crystal; space group; case; measured; functional; average volume per atom [Å³/atom]
Pd3 Sr1 Zn2; No. 191; -; -; r2SCAN+SOC; 18
Au3 In1; No. 221; -; Au3 In1 (Pmmn): volume 17.98 Å³/atom (diffraction); SG4; 18
Co4 Mo1 Ti5; No. 123; -0.75% (110) biaxial strain; -; HSE06; 13
In1 Li1 Se3 Zn1; No. 1; -; -; PET-OMAD-S (machine-learned potential); 25
Ca1 O4 Rb2 Th1; No. 10; +2.4% (010) biaxial strain; -; PET-OMat-S (machine-learned potential); 20
Mo3 Ti1; No. 71; -; -; PET-MAD-S 1.6 (machine-learned potential); 16
Al2 As3 Ga2 Sb1; No. 5; -1% (001) biaxial strain; -; HISS; 24
rock-salt zinc oxide; -; -; ZnO (P63mc): volume 11.90 Å³/atom (293 K, diffraction); PBEsol+D3(BJ); 10
Bi2O2Te (bismuth oxytelluride); No. 139; -; -; PBEsol; 20
Ag3 Cu2 La1; No. 191; -; -; BLYP; 21
Ni1 Si1 Y1; No. 129; -; -; HSE06; 18
SiGe; C2/m; -; -; PET-OMat-S (machine-learned potential); 22
Bi2 S3 Sb1 Sc6; No. 12; -; -; rMS-RPBEl; 22
Na1 Te2 Tl1; No. 187; -; -; SCAN+rVV10; 35
As2 I1 La1 O4; No. 123; -; -; HSE06; 16
Ru1 Si2 Zr2; No. 71; uniaxial strain ∥ [001]: -1%; -; PET-OMat-S (machine-learned potential); 17
Ag1 Pd3; No. 221; -; -; EAM (force field); 15
RbNaMgCl4; I4mm; -; -; optB88-vdW; 27
WRu2Zn; Fm-3m; at 10 GPa; -; r2SCAN; 14
N1 P3 Pt2; No. 4; uniaxial strain ∥ [010]: -4.5%; -; r2SCAN; 14
Mg2Y; I4/mmm; -; Mg2Y (P63/mmc): volume 25.65 Å³/atom (diffraction); revTPSS; 26
Al1 Ga1 S3; No. 161; -; -; PBEsol; 17
As1 Se2 Y3; No. 12; -; -; HSE12s; 24
Ta3AlB8; P6/mmm; -; -; MS-B86bl; 9